Ru in #225 / r2SCAN / average volume per atom: 13.6 Å³/atom; vs lab value: Ru (P63/mmc): volume 13.55 Å³/atom (diffraction)
Ag2YTe2F in Cmmm / PBEsol / average volume per atom: 25.1 Å³/atom
VHf4CN4 in #160 / PBEsol / average volume per atom: 11.0 Å³/atom
Ag5AuIn2 in C222, +1.6% uniaxial strain along [010] / PBEsol / average volume per atom: 17.8 Å³/atom
AlGa3O6 in #8, at a pressure of 3 GPa / GFN1-xTB (tight binding) / average volume per atom: 10.8 Å³/atom
Cd2SeTe in #115 / MACE-MPA-0 (machine-learned potential) / average volume per atom: 33.3 Å³/atom
CuO in P42/mmc, +2.4% biaxial strain in the (001) plane / PBEsol / average volume per atom: 11.0 Å³/atom; vs lab value: unstrained CuO (C2/c): volume 10.13 Å³/atom (diffraction)
ZnMg2O3 in #164 / MACE-MPA-0 (machine-learned potential) / average volume per atom: 9.8 Å³/atom
In2Ag9Au in #65 / PBE / average volume per atom: 18.6 Å³/atom
AlGaP2 in #160 / GFN1-xTB (tight binding) / average volume per atom: 21.9 Å³/atom
SnZrSe4 in #10 / PBE+D3(BJ) / average volume per atom: 25.2 Å³/atom
cubic perovskite ZnRbF3 / PBE / average volume per atom: 14.7 Å³/atom; vs lab value: ZnRbF3 (P63/mmc): volume 14.50 Å³/atom (diffraction)
Zn2MgO3 in #44, (001)-plane biaxial strain: -0.8% / PBEsol / average volume per atom: 11.8 Å³/atom
YSc2GaN4 in P4/mmm, +0.75% biaxial strain in the (001) plane / PBE / average volume per atom: 12.3 Å³/atom
diamond cubic Si in #227 / PBEsol / average volume per atom: 20.0 Å³/atom; vs lab value: volume 20.02 Å³/atom (diffraction)
Ba3PbNb2O9 in P63/mmc, +0.5% biaxial strain in the (0001) plane / PET-OMAD-S (machine-learned potential) / average volume per atom: 16.6 Å³/atom
Sn6CuAu5 in #164 / SevenNet-0 (machine-learned potential) / average volume per atom: 23.1 Å³/atom
Sr2Tl2NP in Pmmm / PBE / average volume per atom: 29.4 Å³/atom
NiCs2O2 in #139 / MACE-MPA-0 (machine-learned potential) / average volume per atom: 27.5 Å³/atom
Zr3O in #167 / SevenNet-l3i5 (machine-learned potential) / average volume per atom: 18.2 Å³/atom; vs lab value: volume 17.83 Å³/atom (diffraction)
Ge5SnSiC5 in Pm / MACE-MPA-0 (machine-learned potential) / average volume per atom: 14.5 Å³/atom
Ru4EuSb12 in #204 / PBE+U / average volume per atom: 24.4 Å³/atom
Mn3LiRbO6 in #5 / PBEsol / average volume per atom: 12.2 Å³/atom
Ni5Co3Si8 in #6, uniaxial strain ε = -1% along [001] / PBE / average volume per atom: 12.0 Å³/atom
Zn3S2Se in #156, at a pressure of 4 GPa / PBE / average volume per atom: 20.2 Å³/atom
La2Pt3Pd3 in P-4m2, -2% biaxial strain in the (100) plane / PBEsol / average volume per atom: 18.0 Å³/atom
Zn2GeTe3 in #156 / rev-vdW-DF2 / average volume per atom: 31.7 Å³/atom
In2GaP3 in Imm2 / PET-OMat-S (machine-learned potential) / average volume per atom: 24.5 Å³/atom
Li5In3O4 in #12 / PBE / average volume per atom: 14.0 Å³/atom
Sn2PbBaO6 in #38 / PBEsol / average volume per atom: 13.9 Å³/atom
AlIn3O6 in #146, (10-10)-plane biaxial strain: +1.2% / MACE-MPA-0 (machine-learned potential) / average volume per atom: 12.1 Å³/atom
BaAg4SrO4 in #5 / MACE-MPA-0 (machine-learned potential) / average volume per atom: 19.3 Å³/atom